Sn4SPoTe2 (Fmm2) by DFT (PBEsol) => mean atomic volume 30.7 A^3/atom
La2CuAuIn2Ga4 (Pmm2), (2+2) SL by r2SCAN meta-GGA => mean atomic volume 21.4 A^3/atom
Ca2Pt2Zn (Immm) by DFT (PBEsol) => mean atomic volume 20.4 A^3/atom
ordered ZnS0.5Se0.5 (I-42d) by r2SCAN meta-GGA => mean atomic volume 21.1 A^3/atom
Sr2Fe2As2N (C2/m) by DFT (PBEsol) => mean atomic volume 17.8 A^3/atom
ordered GeHf0.5Zr0.5O3 (Pc), (2+2) SL by r2SCAN meta-GGA => mean atomic volume 14.1 A^3/atom
B19 TiAu martensite by SevenNet-l3i5 (machine-learned potential) => mean atomic volume 17.1 A^3/atom [observed: TiAu (Pm-3m): volume = 17.23 Å³/atom (diffraction)]
CuAlTe2 (I-42d) by HSE06 hybrid DFT => mean atomic volume 27.6 A^3/atom
Ti2W2Co2CuAg (Pm), (2+2) SL by DFT (PBEsol) => mean atomic volume 13.9 A^3/atom
Zn2C (Fm-3m) by DFT (PBEsol) => mean atomic volume 11.3 A^3/atom
NaCuMnSe2 (P3m1) by BEEF-vdW => mean atomic volume 21.8 A^3/atom
Rb2CuAuC4 (P4/mmm), (2+2) SL by PBEsol+D3 => mean atomic volume 24.5 A^3/atom
CuInSeS (P-4), (2+2) SL by AM05 => mean atomic volume 23.0 A^3/atom
LiLa2AuO2Te2 (P-4m2) by MACE-MPA-0+D3(BJ) (machine-learned potential) => mean atomic volume 20.9 A^3/atom
Pt2Ag5Au5 (Pmmm), (1+1) SL by DFT (PBEsol) => mean atomic volume 16.4 A^3/atom
Pb5SnS6 (P4/mmm) by r2SCAN+rVV10+SOC => mean atomic volume 25.7 A^3/atom
NbAs2 (C2/m) by r2SCAN meta-GGA => mean atomic volume 18.2 A^3/atom [observed: volume = 18.01 Å³/atom (295 K, diffraction)]
Ag2Au2SnGeO4 (P-1), 2 + 2 superlattice by DFT (PBEsol) => mean atomic volume 15.8 A^3/atom
RuPt4Au (Amm2) by DFT (PBEsol) => mean atomic volume 15.1 A^3/atom
ordered Ba0.5Sr0.5S3 (C2), (1+1) SL by DFT (PBEsol) => mean atomic volume 25.7 A^3/atom
MgAgP (P4/nmm) by HSE06 hybrid DFT => mean atomic volume 17.7 A^3/atom
ordered CuCNSe0.5S0.5 (P3m1), (2+2) SL by MACE-MPA-0 (machine-learned potential) => mean atomic volume 18.9 A^3/atom
Ta2Co (I4/mcm) by DFT (PBEsol) => mean atomic volume 15.0 A^3/atom [observed: volume = 15.49 Å³/atom (diffraction)]
CdZn2BiSb (P3m1), 1 + 1 superlattice by SevenNet-0 (machine-learned potential) => mean atomic volume 25.9 A^3/atom
ordered Zr0.5Ti0.5Ir3 (Fm-3m), (1+1) SL by DFT (PBEsol) => mean atomic volume 14.7 A^3/atom
MoWAg2CuAl3 (P4mm), 1 + 1 superlattice by EAM (force field) => mean atomic volume 16.4 A^3/atom
ordered YCo2Si0.5Ge0.5 (C2/m), (2+2) SL by SevenNet-0 (machine-learned potential) => mean atomic volume 15.9 A^3/atom
HfLi2Ag2Hg (Cm) by DFT (PBEsol) => mean atomic volume 17.5 A^3/atom
NbVFe (P4/mmm), 1 + 1 superlattice by r2SCAN meta-GGA (remark: doubtful) => mean atomic volume 14.5 A^3/atom
tetragonal VIr by SOGGA => mean atomic volume 13.4 A^3/atom [observed: volume = 14.00 Å³/atom (diffraction)]
AlN by vdW-DF-cx => mean atomic volume 10.6 A^3/atom [observed: volume = 10.43 Å³/atom (diffraction)]
Hf2Sc4CuAu (Pmmm), 2 + 2 superlattice by r2SCAN meta-GGA => mean atomic volume 20.8 A^3/atom